Calculated properties

* cubic Ba2O6PbSn [Fm-3m]: PBE0 calculated smallest direct gap 1.452 eV
* Mg3Zn5O8 [P3m1], P3m1 order with 12% unlike pairs: HSE03 calculated smallest direct gap 2.620 eV
* orthorhombic BrSbSe [Pnma]: PBE+D3 calculated smallest direct gap 1.423 eV
* antifluorite Mg2Si: HSE06 calculated smallest direct gap 2.476 eV [experiment: smallest direct gap 2.17 eV (roughly, at 77 K, by reflectivity)]